Calculated properties

Experimentally, Cr2MgO4 (I41/amd) has a = 5.892, c = 8.317 Å (diffraction). DFT-PBEsol predicts that tetragonal Cr2MgO4 in I41/amd has a unit-cell parameter a of 5.927 Å and a c of 8.109 Å.